formula & symmetry & system & measured & functional & remark & V/N [Å^3/atom] \\
\hline
Ruddlesden-Popper Sr2ZrO4 & - & -1.6% uniaxial strain parallel to [001] & - & rigid-ion Morse (force field) & - & 15.7 \\
LiNi3Cu3Ga & Amm2, No. 38 & - & - & AM05 & - & 11.2 \\
tantalum pentoxide & Cmcm, No. 63 & - & Ta2O5 (Pmmm): volume = 12.73 Å³/atom (diffraction) & rev-vdW-DF2 & - & 13.9 \\
Sb2TiFeO6 & Pmm2, No. 25 & - & - & SevenNet-l3i5 (machine-learned potential) & not the ground state & 14.6 \\
Ge3SSe2 & P-3m1, No. 164 & - & - & MACE-MPA-0 (machine-learned potential) & - & 21.9 \\
Ta5WC6 & Cmmm, No. 65 & -0.5% uniaxial strain parallel to [001] & - & PET-OMAD-S (machine-learned potential) & - & 10.8 \\
WMoO6 & P4mm, No. 99 & -1% isotropic strain within the (001) plane & - & r²SCAN & - & 14.0 \\
TiSnS3Se & P3m1, No. 156 & - & - & PBE+D3(BJ) & - & 21.4 \\
GaAl2NAs2 & P3m1, No. 156 & - & - & RPBE & - & 19.8 \\
Ge2SSe & Pmn2_1, No. 31 & under 1.5 GPa pressure & - & rVV10 & - & 22.5 \\
Fe7Co & Im-3m, No. 229 & - & - & LAK & - & 12.4 \\
AlAsS2Se2 & P-4, No. 81 & -1% uniaxial strain parallel to [110] & - & PBE+D3(BJ) & - & 26.0 \\
ReO3-type tungsten trioxide & - & -2% uniaxial strain parallel to [001] & unstrained WO3 (P21/c): volume = 13.24 Å³/atom (diffraction) & GGA-PBE & - & 13.8 \\
Ho10CoGa3 & P6_3/mmc, No. 194 & - & - & GGA-PBE & - & 25.9 \\
ZrNbN2 & P4/mmm, No. 123 & -3.6% isotropic strain within the (110) plane & - & GGA-PBE & - & 10.8 \\
TiMoB3 & Cmcm, No. 63 & - & - & GGA-PBEsol & - & 9.2 \\
TaNbN2 & Imm2, No. 44 & -1% isotropic strain within the (100) plane & - & GGA-PBEsol & - & 10.5 \\
lutetium pyrosilicate & Fd-3m, No. 227 & +1% uniaxial strain parallel to [110] & unstrained Lu2Si2O7 (C2/m): volume = 12.51 Å³/atom (293 K, diffraction) & MACE-MPA-0 (machine-learned potential) & - & 9.9 \\
SnSi4Ge5 & R3m, No. 160 & +1% isotropic strain within the (11-20) plane & - & GGA-PBE & - & 23.8 \\
YScBN3 & Imm2, No. 44 & - & - & GGA-PBEsol & - & 11.6 \\
CdHgO2 & P4/mmm, No. 123 & - & CdHgO2 (C2/m): volume = 15.04 Å³/atom (diffraction) & GGA-PBE & - & 14.5 \\
Zn2SeTe & R3m & - & - & Stillinger-Weber (force field) & - & 25.6 \\
wurtzite ZnS & P63mc & -2% uniaxial strain along [11-20] & unstrained ZnS (P63mc): volume = 19.81 Å³/atom (diffraction) & DFT-LDA & - & 18.9 \\
SnSi3Ge4 & P3m1, No. 156 & - & - & GFN1-xTB (tight binding) & - & 24.3 \\